Simulation summary

CdPbS2 (P3m1) by DFT (PBE) (remark: without LO-TO splitting) => top optical phonon 264 cm-1
ordered In0.25Al0.75N (Cm), uniaxially strained by -1% along [001] by PBE+D3(BJ) => mean electron mass 0.25 m_e
Sc2InAlN4 (Pmmm), biaxially strained by -0.75% in the (001) plane by DFT (PBEsol) => mean electron mass 0.26 m_e
MoReTe4 (P-6m2) by DFT (PBE) => density of states within about 0.2 eV of the Fermi level 0.654 states/eV per atom
ordered Sn0.125Si0.375Ge0.5 (P3m1) by DFT (PBEsol) => volume 23 Å³/atom
Cu (Fm-3m) by SevenNet-l3i5 (machine-learned potential) => shear modulus (Hill average) 40.23 GPa, Young's modulus (Hill average) 111.1 GPa, elastic constant C11 182.4 GPa, elastic constant C12 141.7 GPa, elastic constant C44 63.23 GPa, Poisson's ratio (Hill average) 0.381; vs experiment: shear modulus = 48.3 GPa (293 K, 99.9% purity), Young's modulus = 130 GPa (fcc), C11 = 168.4 GPa (single crystal, 300 K), C12 = 121.4 GPa (single crystal, 300 K), C44 = 75.4 GPa (at room temperature, by averaging published measurements, on single crystals), Poisson's ratio = 0.363 (four-point resistance during three-point bending)
HfZrSi2O8 (I-4m2), uniaxially strained by -2.4% along [100] by DFT (PBE) => hole mass (harmonic mean over directions) 2.181 m_e, energy relative to the unstrained cell 7.603 meV/atom, uniaxial stress, positive in tension -9.006 GPa
Pb3HfSn2O9 (P4/mmm) by DFT (PBE) => density 9.250 g/cm³, mean distance to the nearest neighbour 2.232 Å, lattice constant a 4.144 Å, lattice constant c 12.35 Å, mean distance from the Sn site to its 6 nearest neighbours 2.066 Å
Pb2ZrTiO6 (Fm-3m) by MACE-MPA-0 (machine-learned potential) => volume 14 Å³/atom
TaTi3Ge4Si4 (C2) by r2SCAN meta-GGA => density of states within about 0.4 eV of the Fermi level 0.285 states/eV per atom
CdHgSeTe (P3m1), uniaxially strained by -0.5% along [0001] by r2SCAN meta-GGA (remark: doubtful: so small a gap may close between the k-points) => theoretical band gap 0.0 eV
BaCaTi2O6 (P4mm), uniaxially strained by +2% along [110] by DFT (PBE) (remark: doubtful) => hole mass (harmonic mean over directions) 1.536 m_e
PbGe7 (P3m1), P = 2 GPa by DFT (PBEsol) => volume 24 Å³/atom
Cu2PbPAs (P4mm) by DFT (PBE) => lattice constant a 3.800 Å, lattice constant c 7.420 Å, density 6.823 g/cm³, mean distance to the nearest neighbour 2.542 Å
β-NbNO, uniaxially strained by +3% along [001] by DFT (PBE) => energy relative to the unstrained cell 10.44 meV/atom, uniaxial stress, positive in tension 10.43 GPa
AuAg2Sn (Pmm2), biaxially strained by +1.6% in the (010) plane by SCAN => density of states within about 0.2 eV of the Fermi level 0.287 states/eV per atom
ZrN (P6_3/mmc), biaxially strained by -1.5% in the (11-20) plane by WC (remark: doubtful) => mean Fermi velocity 4.796 10⁵ m/s
Rb4MnFe3F12 (Cmmm) by PBE+U => largest spin moment on one atom 4.690 μB
ScInTe3 (P3m1) by PBE+D3(BJ) (remark: without LO-TO splitting) => top optical phonon 288 cm-1
HfTiN2 (P-6m2) by DFT (PBE) => net moment 0.2 μB/atom
PtCu3 (Pm-3m), P = 7.5 GPa by DFT (PBEsol) => volume 12 Å³/atom
Sr2PbTiO6 (P4/mmm) by MACE-MPA-0 (machine-learned potential) => lowest optical phonon at the zone centre (negative if imaginary) -280.0 cm⁻¹
NaBiTe2 (I4_1/amd), +6.75% shear, axes [110] and [001] by HSE06 hybrid DFT (remark: doubtful: the cells may differ in a second way, such as a distortion that only some of them made, so their differences needn't come from the stated change) => theoretical band gap 1.0 eV
LaFe2TiO6 (P3m1) by DFT (PBE) => net moment 0.9 μB/atom